Simulation summary

## CuBe8Ge4Si3P16 [I-4]
r²SCAN results
D_calc: 3.07 g/cm³
formation energy with respect to competing phases: 62 meV per atom
cohesive energy (E_coh): 4.00 eV per atom
D(EF): 0.22 per eV per atom

## Ag5GeO4 [P2_1/c], Cd(Ag) defect
the study of a defect (r2SCAN, against HSE06's band edges) results
defect formation energy at mid-gap under the most favorable growth conditions: 0.58 eV

## Sr2Bi2Te5 [P-3m1]
HSE results
calculated min. direct gap: 1.00 eV

## Bi3FeNb12O36 [P1]
r²SCAN results
bulk modulus: 80 GPa

## Ta13Cr3 [Amm2]
r²SCAN results
bulk modulus: 174 GPa

## Mg2CdTe3 [Cmc2_1]
r²SCAN results
modulus of elasticity in shear: 13 GPa
Young's modulus: 36 GPa

## HfPt2Zn [Pmmn]
r²SCAN results
net spin moment: 0.00 μB per atom

## Sr5In2Bi6 [Pbam], face: (0 1 0)
r2SCAN+rVV10, with faces that a learned potential relaxed and DFT didn't results
formation energy of a 5 nm nanoparticle from MLIP-relaxed slabs (no DFT relaxation): -0.700 eV per atom

## monoclinic Ga2S3 [Cc]
HSE results
cell volume per atom: 22.3 A^3/atom
observed: volume = 21.34 Å³/atom (294 K, diffraction)

## 3C-silicon carbide [F-43m]
r²SCAN results
cell volume per atom: 10.3 A^3/atom
observed: volume = 10.35 Å³/atom (diffraction)

## MoAs2Te2O10 [C2/c]
r2SCAN+rVV10 results
bulk modulus: 27 GPa

## rock-salt manganese(II) oxide [Fm-3m]
r2SCAN+U+rVV10 results
ΔEf: -1.98 eV per atom
observed: formation enthalpy = -385.22 kJ/mol (manganosite, 298 K, calorimetry)